{"compound": "rubidium palladium bromide Rb3Pd2Br7", "space_group": "I4/mmm, no. 139", "method": "r²SCAN+rVV10", "E_form [eV per atom]": -1.23}
{"compound": "Th6PSe3S2", "space_group": "C2/m", "method": "r²SCAN+rVV10", "Th 6d orbital occupancy per atom": 2.8, "Th 5f orbital occupancy per atom": 0.6, "DOS-weighted average of E − E_F over occupied Th 5f states [eV]": -1.99, "P 3p orbital occupancy per atom": 3.4, "DOS-weighted average of E − E_F over occupied P 3p states [eV]": -3.59, "Se 4p orbital occupancy per atom": 4.3}
{"compound": "potassium peroxide (K2O2)", "space_group": "Immm, no. 71", "method": "r2SCAN", "volume per atom [Å3/atom]": 18.9, "experimental value": "K2O2 (Cmce): volume = 19.10 Å³/atom (diffraction)"}
{"compound": "CuTaF6", "space_group": "I4/m", "method": "r2SCAN", "Ta–F nearest-neighbor distance [Å]": 1.91, "Cu–F nearest-neighbor distance [Å]": 2.17}
{"compound": "bismuth tin telluride Bi2Sn3Te6", "space_group": "R-3m, no. 166", "system": "recoil-free γ-ray resonance absorption by tin-119", "method": "r²SCAN+rVV10", "average isomer shift relative to CaSnO3 or SnO2 [mm/s]": 3.51}
{"compound": "scandium indium titanium selenide Sc3In3TiSe8", "space_group": "R-3m, no. 166", "method": "r²SCAN+rVV10", "resistivity–mean free path product along the worst axis [×10⁻¹⁶ Ω m²]": 207}
{"compound": "Ce2AsON", "space_group": "P3m1, no. 156", "method": "r2SCAN", "calculated band gap [eV]": 0.53}
{"compound": "intermetallic Hf2V3Pt", "space_group": "R-3m, no. 166", "method": "r2SCAN", "CIE 1976 lightness": 84, "CIELAB a*": -3, "b*": 7, "CIELAB chroma": 8}